Simulation summary

Crystal & Space group & System & Theory & Remark & Result & measured \\
\hline
Cr$_{2}$O$_{3}$ (chromium(III) oxide) & P6$_{3}$22 & - & derived from the RPA on the spins' coupling (on r²SCAN+U's orbitals) & - & energy gain of the best antiparallel spin arrangement over parallel alignment in the random phase approximation 97 meV per magnetic atom & - \\
Ag2ZnRuO4 & P-1 & - & r2SCAN & - & density ρ 7.43 g/cm^3; decomposition energy ΔE$_{d}$ (compound minus competing phases) 20 meV per atom; cohesive energy E$_{c}$ 4.00 eV atom⁻¹ & - \\
V$_{9}$InSn$_{2}$ & P$\bar{3}$c1 & - & r2SCAN & - & largest atom-resolved magnetic moment 1.58 Bohr magnetons; μ$_{0M}$ 0.00 T; modulus of the electron spin polarization P(E$_{F}$) 0.00 %; energy of the lowest non-ferromagnetic order relative to the ferromagnetic state -79 meV per magnetic atom & - \\
NaMnMoO5 & Cm & - & r²SCAN+U & the magnetic order is undecided & net spin moment 0.5 μB per atom & - \\
Sm5Fe2Ga & I4/mcm & - & r2SCAN & 4f moments left out & largest atom-resolved magnetic moment 2.56 Bohr magnetons; μ$_{0M}$ 0.00 T; modulus of the electron spin polarization P(E$_{F}$) 0.00 %; energy of the lowest non-ferromagnetic order relative to the ferromagnetic state -41 meV per magnetic atom & - \\
LaCuO3 & R-3c & - & HSE06 & - & atomic volume 11 Å3/atom & volume = 11.54 Å³/atom (diffraction) \\
ScW$_{2}$Ge & P$\bar{1}$ & - & r2SCAN & - & density ρ 11.63 g/cm^3; decomposition energy ΔE$_{d}$ (compound minus competing phases) 64 meV per atom; cohesive energy E$_{c}$ 6.34 eV atom⁻¹; density of states at the Fermi energy 0.43 per eV per atom & - \\
(10$\bar{1}$) GeTeSe surface & P2$_{1}$/m & - & r²SCAN+rVV10 & - & surface energy per unit area 0.2 J m-2 & - \\
SrCuC & P1 & - & r2SCAN & - & density ρ 5.04 g/cm^3; decomposition energy ΔE$_{d}$ (compound minus competing phases) 41 meV per atom; cohesive energy E$_{c}$ 4.52 eV atom⁻¹; density of states at the Fermi energy 0.20 per eV per atom & - \\
Sr4Mn3O9 & P321 & - & r²SCAN+U & - & atomic volume 13 Å3/atom & - \\
LiAg2F6 & Pc & - & HSEsol & - & atomic volume 13 Å3/atom & - \\
Zr$_{3}$Os$_{4}$Zn & Im$\bar{3}$m & - & r2SCAN & - & bulk modulus K 218 GPa & - \\
FeTiO3F & Pc & - & r²SCAN+U & - & largest atom-resolved magnetic moment 3.93 Bohr magnetons; μ$_{0M}$ 0.00 T; energy of the lowest non-ferromagnetic order relative to the ferromagnetic state -36 meV per magnetic atom & - \\
Mg2NiRh5B2 & P4/mbm & (100) surface & r2SCAN & - & surface energy per unit area 2.1 J m-2 & - \\
Fe$_{6}$In$_{7}$GaO$_{21}$ & Pm & - & r²SCAN+U & - & density ρ 6.22 g/cm^3; decomposition energy ΔE$_{d}$ (compound minus competing phases) 10 meV per atom & - \\
(110) Y$_{8}$CoRhPd$_{6}$Sb$_{8}$ surface & F$\bar{4}$3m & - & r²SCAN+rVV10 & - & surface energy per unit area 1.4 J m-2 & - \\
BiFe$_{4}$SbO$_{9}$ & Pmc2$_{1}$ & - & r²SCAN+U & - & heat of formation -1.6 eV atom⁻¹ & - \\
In$_{3}$N & P6$_{3}$/m & - & r2SCAN & - & density ρ 6.54 g/cm^3; decomposition energy ΔE$_{d}$ (compound minus competing phases) 413 meV per atom; cohesive energy E$_{c}$ 2.63 eV atom⁻¹; density of states at the Fermi energy 0.26 per eV per atom & - \\
CaCu3HfTc3O12 & P1 & - & r²SCAN+U & - & atomic volume 12 Å3/atom & - \\
MnZrSe$_{3}$ & Pnma & - & r²SCAN+rVV10 & - & heat of formation -1.3 eV atom⁻¹ & - \\
ScSnF$_{7}$ & Imma & - & r2SCAN & - & bulk modulus K 23 GPa & - \\
KMn$_{2}$F$_{7}$ & Cmce & - & r²SCAN+U & - & largest atom-resolved magnetic moment 3.16 Bohr magnetons; μ$_{0M}$ 0.00 T; energy of the lowest non-ferromagnetic order relative to the ferromagnetic state -1 meV per magnetic atom & - \\
W$_{3}$Ni & Pbcm & - & r2SCAN & - & theoretical electronic band gap 0.0 eV & - \\
Cu5TeS4 & P-3m1 & - & r²SCAN+rVV10 & - & heat of formation -0.2 eV atom⁻¹ & - \\
Be2As2O7 & P-1 & (010) surface & PBEsol & - & valence band maximum below the vacuum level 8.3 eV & - \\
Co$_{3}$Ni$_{4}$B$_{3}$ & P6$_{3}$mc & - & r2SCAN & - & largest atom-resolved magnetic moment 1.46 Bohr magnetons; μ$_{0M}$ 0.53 T; modulus of the electron spin polarization P(E$_{F}$) 7 %; energy of the lowest non-ferromagnetic order relative to the ferromagnetic state 34 meV per magnetic atom & - \\
SnSb2Te & R-3m & - & r²SCAN+rVV10 & - & bulk modulus K 31 GPa & - \\
K$_{3}$FeO$_{2}$ & P4$_{1}$2$_{1}$2 & - & HSE06 & - & theoretical direct gap E$_{g}$^dir 2.63 eV & - \\
Ga$_{2}$MoO$_{6}$ & P6$_{3}$/mcm & - & r2SCAN & - & atomic volume 10 Å3/atom & - \\
La5Th8PuAm & P3m1 & - & r²SCAN+rVV10 & - & modulus of rigidity 28.7 GPa; Young's modulus E 69 GPa & - \\
FeSi (iron monosilicide) & P4/mmm & - & r2SCAN & - & atomic volume 11 Å3/atom & - \\
Nb3C2 & Fddd & - & r2SCAN & - & modulus of rigidity 120 GPa; Young's modulus E 307 GPa & - \\